First-principles data

| Compound | Symmetry | Case | Method | Result | measured |
|---|---|---|---|---|---|
| wurtzite ZnTe | P63mc | (10-10) surface, 14.8 Å film | HSE06@PBE | calculated smallest direct gap 2.470 eV | ZnTe (P63mc): band gap = 2.3 eV (nanostructure, micro-photoluminescence of single nanowires at room temperature) |
| tetragonal GeMoSi3W | P4mm | Re_Mo, 1 in 4 | MACE-MPA-0 (machine-learned potential) | substitution energy 0.46 eV | - |
| hexagonal InTe | P6_3/mmc | Cd_In, under -1.2% of biaxial strain in the (0001) plane, 1 in 16 | PBE+D3(BJ) | substitution energy 0.43 eV | - |
| hexagonal CuIr | P-6m2 | (11-20)-oriented surface, 5.3 Å film | WC | density of states within about 0.2 eV of the Fermi level 1.041 states/eV per atom | - |
| orthorhombic NiPt3S4 | Pmmm | (110)-oriented surface, 6.0 Å film | SevenNet-0 (machine-learned potential) | surface energy 0.40 J/m2 | - |
| TaW2ReSe8 | Pmm2 | Cr substituting for W (site 1 of 2), 1 in 4 | PBE+D3(BJ) | lattice constant a 3.324 Å; lattice constant b 12.47 Å; lattice constant c 5.711 Å; mean distance from the doped site to its 6 nearest neighbours 2.479 Å; change in volume per atom -0.440 % | - |
| trigonal PbSeSn2Te2 | P3m1 | (11-20)-oriented surface, 8.8 Å film | PBEsol | ionization energy 4.57 eV | - |
| orthorhombic Pt | Cmcm | - | r²SCAN | calculated band gap 0.00 eV | Pt (phase not stated): band gap = 0 eV (a metal, no gap) |
| orthorhombic Bi2Ca | Cmcm | (001)-oriented surface, 6.8 Å film | PET-MAD-S 1.6 (machine-learned potential) | surface energy 0.65 J/m2 | - |
| B20 NiSi | P2_13 | (001)-oriented surface, 4.5 Å film | PW91 | work function 4.65 eV | NiSi (Pnma): work function = 4.82 eV |
| monoclinic HfN6Ti5 | C2/m | (100)-oriented surface, 6.5 Å film | PBE | surface energy 1.47 J/m2 | - |
| cubic Cl2Sr | - | (110)-oriented surface, 22.0 Å film | PBE | electron affinity 1.14 eV | - |